GaInN2 (P3m1, No. 156) by HSE06 → calculated band gap 1.45 eV; vs observed: In0.5Ga0.5N (alloy, wurtzite, P63mc): band gap 1.75 eV (film, 295 K, optical absorption)
Sc3BSn (Pm-3m, No. 221), +2% [111] uniaxial strain, lateral dimensions fixed by PBEsol (remark: without LO-TO splitting) → highest zone-center phonon 478 cm⁻¹
Ga5InN6 (Cm, No. 8) by PBEsol → volume 12.0 Å³ per atom
ScAlO3 (scandium aluminate) (R3m, No. 160) by PBEsol → electron effective mass 2.27 electron masses